Simulation summary

[DFT (r2SCAN)] K₂MoSe₄ (#62): electronic permittivity = 5.81
[linear response in PBEsol] ScCuSi (#186): electron-phonon coupling λ = 0.07
[DFT (r2SCAN)] SnSe (#12): hole mass in the heaviest direction = 0.76 mₑ, holes' distance to the next band at their edge = 0.40 eV, electrons' least distance to the next band, among the states near their edge = 2.03 eV, holes' least distance to the next band, among the states near their edge = 0.22 eV, mean mass of the heavier carrier = 0.30 mₑ [lab value: SnSe (Pnma): hole mass 0.35 m_e (photoemission)]
[an independent-particle absorption spectrum (r²SCAN+rVV10, shifted to HSE06's gap)] delafossite CuInO2 (R-3m): birefringence at 589 nm = 0.202, refractive index at 589 nm = 2.15, calculated height of the onset of absorption above the band gap = 1.41 eV
[DFT (r2SCAN)] NaCaSb (#194): volume = 28 Å³/atom
[hybrid DFT (HSE06)] Ho₆WO₁₂ (#148) (remark: 4f levels left out): calculated band gap = 4.4 eV
[DFT (r2SCAN)] Ti₃Nb₃HgIn (#25): calculated band gap = 0.0 eV
[DFT (r2SCAN)] Ba3Ta6Si4O26 (P-62m): volume = 14 Å³/atom [lab value: volume 13.98 Å³/atom (diffraction)]
[r²SCAN+U] CuCrO₂ (#62): formation energy = -1.6 eV/atom [lab value: CuCrO2 (delafossite 3R, R-3m): formation enthalpy -1.738 eV/atom (powder, 298 K, third-law analysis of literature emf data with measured heat capacity)]
[r²SCAN+rVV10] CsPbF₃ (#160): density = 6.04 g/cm³, cohesive energy = 4.04 eV/atom [lab value: CsPbF3 (Pm-3m): density 6 g/cm³]
[DFT (r2SCAN)] ScTcB₂ (#62): formation energy = -0.7 eV/atom
[DFT (r2SCAN)] CaGaN (#129): plasma energy in r2SCAN = 4.22 eV, resistivity at 300 K of a square wire 8 nm wide in r2SCAN = 21.4 μΩ cm, phonon-limited resistivity at 77 K by Ziman's formula in r2SCAN = 2.32 μΩ cm, rise of the phonon-limited resistivity with temperature at 300 K in r2SCAN = 0.38 % per K, Drude lifetime of the electrons at 300 K = 19.4 fs, ratio of the highest to the lowest resistivity by direction in r2SCAN = 8.97